| Crystal | Space group | Case | Functional | Volume [Å³ per atom] | experiment |
|---|---|---|---|---|---|
| SbGaSe2Te | #8 | -1% biaxial strain in the (100) plane | PBE+D3(BJ) | 25.1 | - |
| scandium gallium nitride Sc5GaN6 | #10 | - | DFT (PBEsol) | 10.9 | - |
| W4S3Se5 | #156 | -1% biaxial strain in the (0001) plane | PBE+D3(BJ) | 18.6 | - |
| ZrSi5N8 | #82 | +0.8% uniaxial strain along [100] | GFN1-xTB (tight binding) | 11.0 | - |
| AgRu | P-6m2 | - | DFT (PBEsol) | 14.9 | - |
| Cu2FeSSe2 | P3m1 | +1% uniaxial strain along [11-20] | DFT (PBEsol) | 17.6 | - |
| W2MoGe3Si3 | #8 | -0.75% biaxial strain in the (001) plane | DFT (PBE) | 14.4 | - |
| lanthanum zirconium indium carbide La3Zr3In2C2 | #115 | - | r2SCAN meta-GGA | 23.4 | - |
| titanium platinum silicide TiPtSi2 | #47 | -3.6% uniaxial strain along [010] | PET-OMat-S (machine-learned potential) | 15.0 | - |
| hafnium titanium silicide HfTiSi2 | #65 | at 10 GPa | DFT (PBEsol) | 14.6 | - |
| ZrSiTe | #129 | - | DFT-LDA | 20.8 | volume 21.66 Å³/atom (295 K, diffraction) |
| brownmillerite Sr2In2O5 | #46 | -2% uniaxial strain along [001] | SevenNet-l3i5 (machine-learned potential) | 16.0 | unstrained Sr2In2O5 (Ima2): volume 15.46 Å³/atom (diffraction) |
| silver tantalum niobium oxide Ag2TaNbO6 | #146 | - | DFT (PBE) | 12.5 | - |
| ZrCl4 | P2/c | - | r2SCAN+D3(BJ) | 27.3 | volume 27.82 Å³/atom (diffraction) |
| wurtzite GaAs | P63mc | -2.25% uniaxial strain along [11-20] | PET-MAD-S 1.6 (machine-learned potential) | 22.5 | unstrained GaAs (F-43m): volume 22.59 Å³/atom (diffraction) |
| NaO | P-62m | - | DFT (PBE) | 12.8 | volume 12.40 Å³/atom (diffraction) |
| strontium gallium arsenide SrGa2As2 | #14 | -1% biaxial strain in the (001) plane | DFT (PBEsol) | 23.3 | - |
| cubic K2SiF6 | Fm-3m | - | DFT (PBE) | 15.9 | volume 14.47 Å³/atom (diffraction) |
| wurtzite GeC | - | at 3 GPa | r2SCAN+D3(BJ) | 11.7 | - |
| In2AlSb3 | Cm | Cm order with 44% unlike pairs | rev-vdW-DF2 | 34.3 | - |
| calcium zinc cadmium oxide Ca8ZnCdO10 | #166 | - | DFT (PBE) | 13.7 | - |
| yttrium aluminum oxide YAlO3 | #167 | - | DFT-LDA | 9.8 | YAlO3 (P63/mmc): volume 12.34 Å³/atom (diffraction) |
| GePbC2 | #160 | - | rev-vdW-DF2 | 15.6 | - |
| hexagonal close-packed Ru | - | - | CHGNet 0.3.0 (machine-learned potential) | 14.0 | volume 13.57 Å³/atom (diffraction) |